Computed values

LaNiGeSi in Pnma, #62 by GGA-PBE => length of lattice vector a 6.889 Å, b lattice parameter 4.193 Å, c 10.54 Å
SiO2 in Cm by GGA-PBE => length of lattice vector a 10.47 Å, b lattice parameter 15.25 Å, c 9.028 Å, theoretical density 1.722 g cm⁻³, average nearest-neighbour interatomic distance 1.620 Å, angle β between the conventional lattice vectors a and c 105.4 ° [expt.: a = 10.336, b = 15.018, c = 8.864 Å (298 K, synchrotron powder XRD, on the paper's own axes); SiO2 (hexagonal): density = 2650 kg/m³ (298 K)]